Computed values

At the r²SCAN level, YCuSn2 in P4/nmm shows a volume of 22.4 Å3/atom. According to r²SCAN, BaMn2As2 in I4/mmm has a volume of 23.4 Å3/atom. According to r²SCAN, calcite-type vanadium borate in R-3c has a volume of 8.9 Å3/atom. As measured, it has a volume of 8.64 Å³/atom (diffraction). According to r²SCAN, V6Mo5Ir in Immm has a volume of 14.2 Å3/atom. According to r²SCAN, HfPd2Cu in I4/mmm has a volume of 15.2 Å3/atom. According to r2SCAN+rVV10, Ag2HgGeSe2S2 in C2 has a volume of 24.0 Å3/atom. At the r²SCAN level, Nb4AlC2 in Cmcm shows a volume of 14.0 Å3/atom. At the r²SCAN level, monoclinic Cu6Sn5 shows a volume of 17.7 Å3/atom. In experiments on it, the volume is 17.78 Å³/atom (diffraction).